First-principles data

[MACE-MPA-0 (machine-learned potential)] orthorhombic HfSiO4 in Pmc2_1, No. 26: volume per atom = 17.4 Å^3/atom; vs experiment: HfSiO4 (I41/amd): volume = 10.73 Å³/atom (diffraction)
[Tersoff (force field)] ZnO in F-43m, +3% uniaxial strain along [111]: volume per atom = 11.9 Å^3/atom; vs experiment: unstrained ZnO (P63mc): volume = 11.90 Å³/atom (293 K, diffraction)
[GFN1-xTB (tight binding)] orthorhombic SnSi2Ge3 in Imm2, No. 44, (001) biaxial strain, ε = -2.4%: volume per atom = 23.9 Å^3/atom
[PET-OMAD-S (machine-learned potential)] tetragonal YGaN2 in P-4m2, No. 115, under uniaxial strain of +1.5% in the [001] direction: volume per atom = 14.5 Å^3/atom